First-principles data

Ca3Zn6As3BiP2 in P31m | PET-OMat-S (machine-learned potential) | energy of formation -0.6 eV/atom
matlockite PbFCl | PET-MAD-S 1.6 (machine-learned potential) | energy of formation -2.1 eV/atom; vs measured: formation enthalpy -534.7 kJ/mol (298 K)
In3GaTe3Se in Immm | optB86b-vdW (remark: doubtful: it includes the strain energy of another functional's geometry) | energy of formation -0.3 eV/atom
LaSi2NbO8 in I-4m2 | SevenNet-0 (machine-learned potential) | energy of formation -2.8 eV/atom
TiSi2O6 in C2 | r2SCAN meta-GGA | energy of formation -3.1 eV/atom
Ti6CN5 in C2/m | DFT (PBEsol) (remark: doubtful: it includes the strain energy of another functional's geometry) | energy of formation -2.0 eV/atom
HfSnS2Se2 in P2/m | DFT-LDA (remark: doubtful: it includes the strain energy of another functional's geometry) | energy of formation -0.9 eV/atom
VSnSe4 in C2/m, 2D slab, thickness 1 layer | PBE+D3(BJ) | energy of formation -0.3 eV/atom
Cd3ZnSeSTe2 in Cm | PBE+D4 | energy of formation -0.5 eV/atom
CdIn2S4 in I-4 | MACE-MPA-0+D3(BJ) (machine-learned potential) | energy of formation -0.7 eV/atom
YAl2InN4 in Cmmm | DFT (PBE) | energy of formation -0.6 eV/atom
HfTi2Ta2NbN6 in Pmm2 | r2SCAN meta-GGA | energy of formation -1.5 eV/atom
Hf2ZrS2Se4 in Cm | PET-MAD-S 1.6 (machine-learned potential) (remark: doubtful: it includes the strain energy of another functional's geometry) | energy of formation -1.6 eV/atom
Na4Ag2SbAs in Amm2 | revPBE (remark: doubtful: it includes the strain energy of another functional's geometry) | energy of formation -0.4 eV/atom
YAP (yttrium monoaluminate) | DFT (PBEsol) | energy of formation -3.4 eV/atom; vs measured: formation enthalpy -1813.4 kJ/mol (perovskite, 298 K)
GeSiC in C2/m | DFT-LDA (remark: doubtful: it includes the strain energy of another functional's geometry) | energy of formation 0.4 eV/atom
Zn3As2P4 in P-43m | r2SCAN meta-GGA | energy of formation 0.1 eV/atom
CdZn3S3Se in R3m | MACE-MPA-0 (machine-learned potential) | energy of formation -0.7 eV/atom
Zn4TeSeO2 in P-42m | DFT (PBE) | energy of formation -0.8 eV/atom
Ta3NbV2N6 in P3 | DFT (PBE) | energy of formation -1.1 eV/atom
alpha-Ga2O3 in R-3c | rSCAN (remark: doubtful: it includes the strain energy of another functional's geometry) | energy of formation -2.1 eV/atom; vs measured: Ga2O3 (C2/m): formation enthalpy -1089 kJ/mol (298 K, Kubaschewski thermochemical tables)
Ag2AlGaSe4 in I-4 | r2SCAN meta-GGA | energy of formation -0.6 eV/atom
Al3As2Sb in Imm2 | revTPSS (remark: doubtful: it includes the strain energy of another functional's geometry) | energy of formation -0.3 eV/atom
HfTiGeSi3 in C2 | PET-OMat-S (machine-learned potential) | energy of formation -0.5 eV/atom